* w-boron nitride: MACE-MPA-0 (machine-learned potential) volume 5.9 Å³/atom [lab value: BN (F-43m): volume = 5.91 Å³/atom (diffraction)]
* Co2Ni3Si10 (Immm), +0.8% uniaxial strain along [010]: MACE-MPA-0 (machine-learned potential) volume 13.2 Å³/atom